* cubic lead fluoride: r2SCAN bulk modulus 78 GPa; vs experimental value: bulk modulus 60.17 GPa (fluorite, single crystal, 298 K, adiabatic, resonance)
* Ti<sub>2</sub>W<sub>2</sub>GeSi (space group P4mm, #99): PBEsol density of states within about 0.2 eV of the Fermi level 0.676 states/eV per atom, Drude plasma energy (mean over directions) 4.177 eV, Drude plasma energy (in the basal plane) 4.679 eV, Drude plasma energy (along c) 2.928 eV, resistivity times mean free path, ρλ (mean over directions) 11.82 10⁻¹⁶ Ω m², resistivity times mean free path, ρλ (in the basal plane) 10.04 10⁻¹⁶ Ω m²
* Zr3Co4Ge4 (space group Immm): PBEsol elastic Debye temperature 458.9 K
* Ti<sub>2</sub>WIn (space group P4/mmm, #123): PET-OMat-S (machine-learned potential) shear modulus (Hill average) 69.06 GPa, Young's modulus (Hill average) 176.2 GPa, elastic constant C11 233.8 GPa, elastic constant C12 106.0 GPa, elastic constant C13 87.14 GPa, elastic constant C33 169.6 GPa
* La2AgCd3 (space group P-6m2): PBEsol (remark: without LO-TO splitting) top optical phonon 141 cm-1
* TiW<sub>2</sub>C<sub>2</sub> (space group Immm, #71): PBEsol lowest optical phonon at the zone centre (negative if imaginary) 158.4 cm⁻¹
* CsCu<sub>3</sub>Se<sub>2</sub> (space group P-3m1, #164): vdW-DF3-opt2 theoretical smallest direct gap 1.534 eV
* Hf<sub>2</sub>TiSe<sub>3</sub>Te<sub>3</sub> (space group P3m1, #156), uniaxial strain ε = +3% along [11-20]: HSE06+D3(BJ) volume 25.3 Å³/atom
* Rb<sub>2</sub>Au<sub>2</sub>SeS<sub>3</sub> (space group Amm2, #38): r2SCAN mean distance from Se to its 2 nearest neighbours 2.468 Å
* Ba2LaRuO6 (space group R-3, #148): PET-OMat-S (machine-learned potential) (remark: not the ground state) lowest optical phonon at the zone centre (negative if imaginary) 28.04 cm⁻¹
* Na2YCuI5Br (space group P1): TM theoretical band gap 2.49 eV
* Zr2N2O (space group I4/mmm): MN15 theoretical band gap 4.35 eV
* Na<sub>2</sub>CaSnSTe<sub>3</sub> (space group Cm, #8), biaxially strained by +1% in the (100) plane: HSE06 theoretical smallest direct gap 1.942 eV
* CdGa4Bi4Se (space group R3m): BEEF-vdW energy of formation -0.11 eV/atom
* Fe<sub>2</sub>AlB<sub>2</sub> MAB phase: WC density of states within about 0.4 eV of the Fermi level 0.446 states/eV per atom, spin polarisation near the Fermi level -9.01 %, largest spin moment on one atom 1.345 μB; vs experimental value: ordered moment 1.19 μB (powder, for Fe, 2 K, saturation magnetization per Fe atom)
* krypton (Kr) (space group P6<sub>3</sub>/mmc, #194), under 2 GPa: TPSS theoretical smallest direct gap 7.955 eV; vs experimental value: Kr (solid, Fm-3m) at ambient pressure: band gap 11.6 eV (single crystal)